CuPt-ordered GaAlAs2 (R3m), uniaxial strain ε = -1.5% along [0001]
functional: r2SCAN
computed direct gap Eg,dir: 1.211 eV

Mg2TlAlCl8 (Cmmm)
functional: PET-MAD-S 1.6 (machine-learned potential)
remark: without LO-TO splitting
highest Γ-point phonon frequency: 511 cm^-1

tetragonal germanium oxide, uniaxial strain ε = -1.6% along [100]
functional: rigid-ion Morse (force field)
cell volume per atom: 9.3 A^3/atom
lab value: unstrained GeO2 (P42/mnm): volume = 9.26 Å³/atom (diffraction)

Hg2Cd3S2Se3 (R3m)
functional: PET-OMat-S (machine-learned potential)
cell volume per atom: 28.7 A^3/atom

FeCo2Ni3 (C2/m), under 20 GPa
functional: LDA
net magnetic moment μ: 1.21 Bohr magnetons per atom

Ba2SrZr3O9 (P4/mmm)
functional: rigid-ion Morse (force field)
cell volume per atom: 14.6 A^3/atom

InGa3AlSb5 (Imm2), +2.4% (001) biaxial strain
functional: MACE-MPA-0 (machine-learned potential)
E(ε) − E(0): 6.681 meV atom⁻¹
mean in-plane stress (negative in compression): 1.412 GPa

YSc2InN4 (P2/m), [100], [010] shear strain component = +1.5%
functional: PBEsol
E(ε) − E(0): 1.117 meV atom⁻¹
stress in shear: 1.954 GPa

SrNbO2Se (P4/mmm), at 10 GPa
functional: PET-MAD-S 1.6 (machine-learned potential)
cell volume per atom: 16.3 A^3/atom

ScCoGa5 (P4/mmm), on the lattice of YCoGa5
functional: PBE
mean NN distance: 2.632 Å
Sc-site bond length averaged over the 12 nearest neighbours: 2.979 Å

MoPt2-type VNi2
functional: PBEsol
formation energy: -0.26 eV per atom

K4BiPO5 (Amm2)
functional: MACE-MPA-0 (machine-learned potential)
formation energy: -1.62 eV per atom